Computed values

rhombohedral RbLaO₂ [R3̄m] by GGA-PBE => atomic volume 20.2 A^3/atom [experiment: volume = 19.82 Å³/atom (diffraction)]
4H-Ge [P63/mmc], neutral Ge vacancy (site 2 of 2), 32-atom cell by GGA-PBE => average outward relaxation of the first-neighbor shell around the defect -0.147 Å, largest displacement of a host atom 0.403 Å
orthorhombic ordered Hf₀.₇₅Zr₀.₂₅O₂ [Pmm2], Si substituting for Hf (site 2 of 2), 1 in 6 by GGA-PBE => lattice parameter along the a axis 3.518 Å, unit cell dimension b 7.224 Å, cell parameter along the c axis 5.260 Å, mean distance between the dopant and its 4 nearest neighbours 1.693 Å, volume change per atom -1.462 %
hexagonal ordered Ge₁.₅Si₁.₅N₄ [P6̄], neutral Ge vacancy defect, 42-atom cell, from the pure elements by GGA-PBEsol (remark: doubtful) => defect formation enthalpy ΔHf 9.38 eV
Sn3S5Se [R3], sheet, 1 layer by PBEsol+D3(BJ) (remark: doubtful) => VBM depth below vacuum 6.59 eV
Sb₂SeTe₂, Bi substituting for Te (3-fold site) in a sheet, 1 in 14 by MACE-MPA-0 (machine-learned potential) => substitution energy 0.50 eV
monoclinic PtAs₂ (platinum diarsenide) [C2/m], (001) slab, 22.1 Å film by optB88-vdW => E_vac − EF 4.69 eV
monoclinic ordered Sn₁.₅Ge₁.₅N₄ [Pm], neutral Ge vacancy defect (site 2 of 3), 28-atom cell by PBE+D3 => total spin magnetic moment of the cell 4 Bohr magnetons, largest single-site spin moment (m_max) 1.033 Bohr magnetons
Na2PtH6 [Fm-3m], (110) surface, 5.1 Å film by GGA-PBEsol => electron affinity 2.02 eV
monoclinic ordered Mg₀.₁₂₅Cd₀.₁₂₅Zn₀.₇₅O [Cm] by GGA-PBE => atomic volume 12.8 A^3/atom
Bi4Sb2STe8 [C2/m], sheet, 1 layer by r²SCAN+rVV10 => calculated lowest direct bandgap 1.258 eV
trigonal SrMg₂Bi₂ [P3̄m1], neutral antisite Mg on the Sr sublattice, 30-atom cell, from the pure elements by PBE+D3 (remark: doubtful: it includes the strain energy of another functional's geometry) => defect formation enthalpy ΔHf 2.34 eV
hexagonal BN (boron nitride) [P6̄m2], neutral B vacancy defect (site 2 of 2), 36-atom cell by rev-vdW-DF2 (remark: doubtful: the moment doesn't fit the electron count, so bands are partly filled on this k-mesh) => calculated largest energy gap near the Fermi level 3.208 eV, calculated energy separation between the highest filled and lowest empty states 0.000 eV [experiment: undoped BN (P-6m2): optical gap = 6.04 eV (deep-UV cryogenic micro-photoluminescence of the exciton)]
cubic Ca₃NbO₄ [Pm3̄m], Mg substituting for Ca, 1 in 12 by r²SCAN+SOC (remark: doubtful: it includes the strain energy of another functional's geometry) => substitution energy 0.93 eV
tetragonal ordered BaZr₀.₅Ti₀.₅O₃ [P4/mmm] by SevenNet-0 (machine-learned potential) => atomic volume 14.3 A^3/atom
cubic MnS (manganese sulfide) [Fm3̄m] by HSE (remark: not the ground state) => magnetization M 2.48 Bohr magnetons per atom
orthorhombic Hf₂TiN₃ [Immm] by r²SCAN => DOS within ~0.4 eV of EF 0.361 states/eV per atom
trigonal InGa₄AlN₆ [P3m1], Fe substituting for Ga (site 2 of 4), 25% Fe by r²SCAN (remark: doubtful: the moment doesn't fit the electron count, so bands are partly filled on this k-mesh) => total spin magnetic moment of the cell 4.654 Bohr magnetons, largest single-site spin moment (m_max) 3.757 Bohr magnetons
rhombohedral MgNiO₂ [R3̄m], neutral H in an interstitial position, 28-atom cell by AM05 => total spin magnetic moment of the cell 13 Bohr magnetons, largest single-site spin moment (m_max) 1.511 Bohr magnetons
tetragonal FeCoNi [I4mm], (100) slab, 3.7 Å film by EAM (force field) => surface energy γ 2.04 J m⁻²
hexagonal ordered W₀.₇₅Mo₀.₂₅SSe [P6̄m2], P substituting for Se (site 1 of 2), 25% P by DFT-LDA (remark: doubtful) => total spin magnetic moment of the cell 0.269 Bohr magnetons, largest single-site spin moment (m_max) 0.067 Bohr magnetons
hexagonal InGaO₃, (101̄0) slab, 5.8 Å film by GGA-PBEsol => VBM depth below vacuum 6.38 eV
tetragonal ordered Ba₀.₅Sr₁.₅ZrSnO₆ [I4mm] by MACE-MPA-0 (machine-learned potential) (remark: doubtful: the cell and its end members may not have kept one structure) => ΔE_mix vs. P4/mmm Ba₂ZrSnO₆ and P4/mmm Sr₂ZrSnO₆ 0.226 meV/atom
SnPbS2, (110) film, about 12 Å thick ({100} on the underlying cubic axes) by rev-vdW-DF2 => calculated lowest direct bandgap 1.046 eV
orthorhombic PdNiGaAs [Pmn2₁], (010) slab, 5.6 Å film by r²SCAN+rVV10 (remark: doubtful) => DOS within ~0.2 eV of EF 0.425 states/eV per atom
hexagonal LaPtIn [P6̄2m] by rev-vdW-DF2 => DOS within ~0.4 eV of EF 0.663 states/eV per atom
tetragonal ordered K₀.₇₅Na₀.₂₅InTe₂ [P422] by GGA-PBEsol => atomic volume 32.5 A^3/atom
rhombohedral ordered In₀.₅Ga₁.₅O₃ [R3] by MACE-MPA-0+D3(BJ) (machine-learned potential) => atomic volume 10.5 A^3/atom
orthorhombic TiNiGe₂ [Pmn2₁] by GGA-PBEsol => formation energy -0.40 eV atom⁻¹
zinc blende germanium carbide [F4̄3m] by DFT-LDA => bulk modulus B 200 GPa
β-HfNBr [R-3m], sheet, 2 layers by GGA-PBE => calculated band gap Eg 1.94 eV
face-centered cubic nickel, substitutional Mn atom, 12.5% Mn by GGA-PBEsol => DOS within ~0.4 eV of EF 1.221 states/eV per atom, degree of spin polarisation around EF -45.00 %, total spin magnetic moment of the cell 7.795 Bohr magnetons, largest single-site spin moment (m_max) 3.088 Bohr magnetons